formula	symmetry	system	theory	result	experimental value
MgAgAs-type LuNiSb	-	at 8 gigapascals	GGA-PBEsol	Poisson's ratio (Hill average) 0.262; longitudinal speed of sound in a polycrystal 4.840 km/s; transverse speed of sound in a polycrystal 2.749 km/s; elastic Debye temperature 344.2 K	LuNiSb (F-43m) at ambient pressure: longitudinal speed of sound = 4.5 km/s (polycrystal, 295 K, ultrasonic pulse measurement), transverse speed of sound = 2.585 km/s (polycrystal, 295 K, ultrasonic pulse measurement)
PtCu2Al	F-43m	-	r²SCAN	density of states within about 0.2 eV of the Fermi level 0.303 states/eV per atom; mean Fermi velocity 10.63 10⁵ m/s; Drude plasma energy (mean over directions) 8.364 eV; resistivity times mean free path, ρλ (mean over directions) 7.573 10⁻¹⁶ Ω m²	-
orthorhombic BaSi2	-	-	r²SCAN	lattice constant a 9.048 Å; lattice constant b 6.751 Å; lattice constant c 11.60 Å; density 3.627 g/cm³; mean distance to the nearest neighbour 2.732 Å	a = 8.92, b = 6.75, c = 11.57 Å (diffraction, on the paper's own axes), density = 3.68 g/cm³ (orthorhombic BaSi2 type)
half-Heusler TiPtGe	F-43m	(001) plane strained biaxially by -0.8%	mBEEF	volume 17.1 Å³ per atom	-
Cd3SnTe4	I-42m	-	LDA	energy of formation -0.21 eV per atom	-
TlAlPAs	Cc	-	GGA-PBEsol	volume 24.7 Å³ per atom	-
YAlPAs	P3m1	-	MACE-MPA-0 (machine-learned potential)	energy of formation -0.66 eV per atom	-
Mg2CdZn2O5	Imm2	-	GGA-PBEsol	elastic Debye temperature 382.5 K	-